With DFT-HSE06, we obtain for Sr5Au4Ge in P4/mmm a theoretical band gap of 0.00 eV. Calculations on a (101) slab of Y5PtAu4 in P4/mmm (13.9 Å thick film) with DFT-HSE06 yield a theoretical band gap of 0.00 eV. With r²SCAN+D3(BJ), we obtain for BiInS3 in Cm a theoretical band gap of 1.49 eV. When BiInS3 (Pnma) is measured, the band gap is 1.3 eV (film, 500 nm, optical absorption). Calculations on Mn3Pt2Ni5 in Pmmm with HSE03 yield a theoretical band gap of 0.00 eV. With DFT (LDA), we obtain for a (001) slab of vanadium(III) oxyfluoride in Pnma (10.3 Å thick film) a theoretical band gap of 0.00 eV. With DFT-r2SCAN, we obtain for TaNb3As2P2 in Cm a theoretical band gap of 0.00 eV. Calculations on a (110) slab of V3Mo2Ru in P4/mmm (6.4 Å thick film) with DFT-HSE06 yield a theoretical band gap of 0.00 eV. With optB88-vdW, we obtain for Sc6AsP2Sb3 in C2/m a theoretical band gap of 0.00 eV. Calculations on a 2D slab of PbGe2Br6 in C2/m (thickness of 2 layers) with DFT-r2SCAN yield a theoretical band gap of 2.65 eV. Calculations on a (010) slab of Hf6In5Sb in Cmmm (6.6 Å thick film) with DFT-HSE06 yield a theoretical band gap of 0.00 eV. With DFT-HSE06, we obtain for CsClF6 in R-3m a theoretical band gap of 4.31 eV. With vdW-DF3-opt2, we obtain for Mg4Zr2Ag3AuGa4 in Pm a theoretical band gap of 0.00 eV.